Simulation summary

Crystal  Space group  System  Functional  Remark  Result  lab value
PdLa₂N₂  I4/mmm  -  PET-OMat-S (machine-learned potential)  -  bulk modulus 100 GPa  -
In₄PAsSb₂  P3m1  -  MACE-MPA-0 (machine-learned potential)  -  volume 32.0 Å³/atom  -
Ca3InN3  P63/m  (0001) surface, 5.0 Å film  HISS+SOC  -  calculated smallest direct gap 2.395 eV  -
Lu₄Te₂SeS  P2/m  -  SOGGA  -  density of states within about 0.4 eV of the Fermi level 0.370 states/eV per atom  -
Bi₄Y₅Sb  Immm  -  SCAN  -  density of states within about 0.4 eV of the Fermi level 0.150 states/eV per atom  -
In₂Mg₃Ca₃  P6̄2m  -  PBEsol  -  bulk modulus 32 GPa  -
TiNbSi4  C2/m  -  PET-OMAD-S (machine-learned potential)  without LO-TO splitting  top optical phonon 462 cm-1  -
V2CS  R-3m  (11-20) surface, 6.1 Å film  PBEsol  -  density of states within about 0.2 eV of the Fermi level 0.816 states/eV per atom; spin polarisation near the Fermi level 5.58 %; largest spin moment on one atom 0.639 μB  -
Sn₂CaTe₃  P3̄m1  (101̄0) slab, 7.7 Å film  TASK  -  electron affinity 3.67 eV  -
Ir₂ErSi₂  I4/mmm  -  HSE12s  -  spin polarisation near the Fermi level 2.21 %; largest spin moment on one atom 3.030 μB  ordered moment 8.76 μB (for Er, neutron diffraction and Mössbauer study)
AgPdZr  I4mm  (110) slab, 12.3 Å film  r²SCAN+SOC  -  work function 4.25 eV  -
In₂Ir  I4/mcm  (101) slab, 4.3 Å film  HSE03+SOC  doubtful: it includes the strain energy of another functional's geometry  surface energy 0.88 J/m2  -